According to GW (G0W0@PBE), orthorhombic SrCaPI (space group Pmm2) has a computed VBM–CBM gap of 1.8 eV.
At the DFT-PBE level, zinc-blende GaSb (remark: doubtful: so small a gap may close between the k-points) shows a computed VBM–CBM gap of 0.1 eV. Experimentally, GaSb (F-43m) has a band gap of 0.73 eV (zinc blende, 300 K, direct).
At the DFT-HSE06 level, trigonal Cu2InAlO4 (space group P-3m1) (uniaxial strain ∥ [0001]: -1.5%) shows a computed VBM–CBM gap of 2.1 eV.
According to DFT-r2SCAN, rhombohedral TiTaNb2Ru8 (space group R3m) has a computed VBM–CBM gap of 0.0 eV.
According to DFT-r2SCAN, tetragonal NiAuSi4 (space group P4/mmm) (external pressure of 1.5 GPa) has a computed VBM–CBM gap of 0.0 eV.
According to PBE0, 2H-AlP (using the GaP cell parameters) has a computed VBM–CBM gap of 3.4 eV. Experiment gives unstrained AlP (phase not stated) a band gap of 2.45 eV (approximate).
According to PBE+D3(BJ), rhombohedral WSSe (space group R3m) has a computed VBM–CBM gap of 0.8 eV. Experiment gives WSSe (R3m) an optical gap of 1.84 eV (film, 1 layer, photoluminescence band centre).
According to DFT (LDA), wurtzite ZnSe (ε_biax = -1% in the (0001) plane) has a computed VBM–CBM gap of 0.9 eV. In experiments on unstrained ZnSe (wurtzite, P63mc), the band gap is 2.8 eV (300 K, direct).
At the GLLB-SC level, monoclinic LiCO2 (space group P21/c) shows a computed VBM–CBM gap of 5.5 eV.
At the HSE06@PBE level, monoclinic K4P3Br3 (space group Cm) (external pressure of 4.5 GPa) shows a computed VBM–CBM gap of 1.7 eV.
According to DFT-PBE, tetragonal LiPbN (space group P42/mmc) (external pressure of 3 GPa) has a computed VBM–CBM gap of 0.0 eV.
At the DFT-r2SCAN level, rhombohedral Cs4CdNi3F12 (space group R-3m) ((0001)-plane biaxial strain: +3.6%, cell clamped out of plane) shows a computed VBM–CBM gap of 2.8 eV.
According to rev-vdW-DF2, rhombohedral Ge4Si3C3 (space group R3m) has a computed VBM–CBM gap of 0.0 eV.
According to PBE0@PBE, FeSi-type RuSi (space group P213) (ε_biax = +0.75% in the (110) plane) (remark: doubtful: the step to a band edge, which was taken from another method's bands, may not hold here) has a computed VBM–CBM gap of 0.8 eV. When unstrained RuSi (P213) is measured, the band gap is 0.31 eV (activated resistivity).
At the DFT-r2SCAN level, hexagonal InGaO3 shows a computed VBM–CBM gap of 2.2 eV. Measurements on InGaO3 (β-Ga2O3 type, C2/m) find a band gap of 3.3 eV (approximate).
According to DFT-r2SCAN, rhombohedral TiMo4 (space group R-3m) (external pressure of 4 GPa) has a computed VBM–CBM gap of 0.0 eV.
According to DFT-PBE, cubic GaAl3N4 (space group P-43m) ((001)-plane biaxial strain: +2%, cell clamped out of plane) has a computed VBM–CBM gap of 2.9 eV. When Al0.75Ga0.25N (alloy, wurtzite, P63mc) is measured, the band gap is 5.25 eV (film, 300 K, deep-UV photoluminescence).
At the DFT-HSE06 level, orthorhombic SrPbSn2O6 (space group Pmn21) shows a computed VBM–CBM gap of 2.3 eV.
According to WC, monoclinic LaYSc2O6 (space group Pm) has a computed VBM–CBM gap of 3.2 eV.
At the DFT (LDA) level, InAl2N3 (space group Cmc21) shows a computed VBM–CBM gap of 2.2 eV.
According to DFT-PBE, trigonal Au3Sn2Cu2Al2 (space group P3m1) has a computed VBM–CBM gap of 0.0 eV.
According to HSE06@PBE, rhombohedral Zr3Si3N8 (space group R3) has a computed VBM–CBM gap of 3.9 eV.
According to DFT-r2SCAN, monoclinic CaMgZn4As4 (space group P2/m) (ε_biax = -2.4% in the (001) plane) has a computed VBM–CBM gap of 0.2 eV.
According to DFT-HSE06, trigonal Mg3SeTe2 (space group P3m1) has a computed VBM–CBM gap of 2.9 eV.
According to DFT-r2SCAN, alpha-Ti (space group P63/mmc) ([0001]–[1-100] shear strain: +3.6%) has a computed VBM–CBM gap of 0.0 eV. Experimentally, unstrained Ti (P63/mmc) has a band gap of 0 eV (a metal, no gap).
According to DFT-PBE, tetragonal Ge3SnTi2O9 (space group P4/mmm) has a computed VBM–CBM gap of 1.4 eV.
At the GW (G0W0@LDA) level, tetragonal ScInN2 (space group P4/mmm) shows a computed VBM–CBM gap of 1.3 eV.
At the DFT (LDA) level, trigonal Ge2SbGaSe5 (space group P3m1) (remark: doubtful: the gap is so narrow that the bands may be crossed or inverted) shows a computed VBM–CBM gap of 0.1 eV.
According to DFT (LDA), monoclinic VPtS4 (space group P2/m) (using the TaPtS4 cell parameters) has a computed VBM–CBM gap of 0.0 eV.
At the DFT-PBE level, cubic SnHf3Ge4 (space group P-43m) shows a computed VBM–CBM gap of 0.0 eV.
According to DFT-PBEsol, CuGaS2 (space group R-3m) has a computed VBM–CBM gap of 0.0 eV. Experimentally, CuGaS2 (chalcopyrite, I-42d) has a band gap of 2.43 eV.
According to DFT-PBE, hexagonal HfZrWC (space group P-6m2) (uniaxial strain ∥ [0001]: -3%) has a computed VBM–CBM gap of 0.0 eV.